Calculated properties

| Formula | Space group | Case | Method | Remark | Result | observed |
|---|---|---|---|---|---|---|
| rock salt SrSe | Fm-3m, No. 225 | - | PBEsol+SOC | - | calculated direct gap Eg,dir 2.584 eV | smallest direct gap = 4.47 eV (single crystal, optical spectra) |
| trigonal ordered Ge1.5Si1.5N4 | P3, No. 143 | - | PET-OMAD-S (machine-learned potential) | - | GH 106.8 GPa; Young's modulus (Voigt–Reuss–Hill average) 271.3 GPa; stiffness matrix element C11 340.2 GPa; stiffness matrix element C12 126.4 GPa; stiffness matrix element C13 115.8 GPa; stiffness matrix element C33 375.3 GPa | - |
| cubic TlSe | F-43m, No. 216 | - | DFT (r2SCAN) | - | calculated bandgap 0.00 eV | TlSe (I4/mcm): band gap = 0.74 eV (298 K) |
| MgS | F-43m | - | DFT (r2SCAN) | - | theoretical density 2.062 g/cm^3; ⟨dNN⟩ 2.452 Å; cell length a 5.663 Å; mean bond length between the Mg site and its 4 nearest neighbours 2.452 Å | a = 5.62 Å (zincblende); MgS (cubic, Fm-3m): density = 2.68 g/cm³ (298 K) |
| bcc Nb | - | - | SCAN | - | atomic volume 17.8 A^3/atom | volume = 18.07 Å³/atom (diffraction) |
| A15 Cr3Ge | - | under biaxial strain of -1% in the (001) plane | DFT (PBE) | - | theoretical density 7.988 g/cm^3; ⟨dNN⟩ 2.343 Å; shortest Cr nearest-neighbour distance 2.264 Å; maximum first-shell bond length around chromium 2.812 Å; strain perpendicular to the (001) plane 0.618 % | unstrained Cr3Ge (cubic, Pm-3n): density = 7.68 g/cm³ (theoretical) |
| alpha-Li2O | - | under biaxial strain of +1% in the (111) plane | HSE06@PBE | - | calculated direct gap Eg,dir 7.049 eV | - |
| MgZnO2 | Cm | - | hybrid DFT (HSE06) | - | calculated direct gap Eg,dir 3.553 eV | MgZnO2 (alloy, P63mc): band gap = 4.5 eV (film) |
| Ta3NbC4 | Pm-3m | +0.8% biaxial strain in the (001) plane | DFT (PBEsol) | - | calculated bandgap 0.00 eV | - |
| rhombohedral Al2O3 | R3m, No. 160 | - | DFT (PBE) | - | atomic volume 9.3 A^3/atom | Al2O3 (R-3c): volume = 8.47 Å³/atom (diffraction) |
| monoclinic NiPS3 | C2/m, No. 12 | shear strain of +6.75% between the [100] and [010] directions | DFT (LDA) | - | largest on-site spin moment 0.913 μ_B | unstrained NiPS3 (monoclinic layered honeycomb, C2/m): ordered moment = 1.05 μB (for Ni, quoted from earlier experiment) |
| orthorhombic ZnSiN2 | - | ε_[100] = +0.75%, uniaxial | DFT (PBE) | - | me* 0.37 mₑ | - |
| orthorhombic La2LuAl3O9 | Cmmm, No. 65 | at 3 GPa | DFT (PBE) | - | directionally averaged hole effective mass (harmonic mean) 0.866 mₑ | - |
| monoclinic ordered Ga0.625Al0.375N | Cm, No. 8 | - | PBE0@PBE | - | calculated direct gap Eg,dir 4.643 eV | - |
| hexagonal SrAu5 | P6/mmm, No. 191 | - | SCAN | - | atomic volume 21.1 A^3/atom | volume = 21.10 Å³/atom (diffraction) |
| tetragonal BaSnHf2O6 | P4/mmm, No. 123 | - | DFT (PBEsol) | without LO-TO splitting | highest Γ-point phonon frequency 805 cm⁻¹ | - |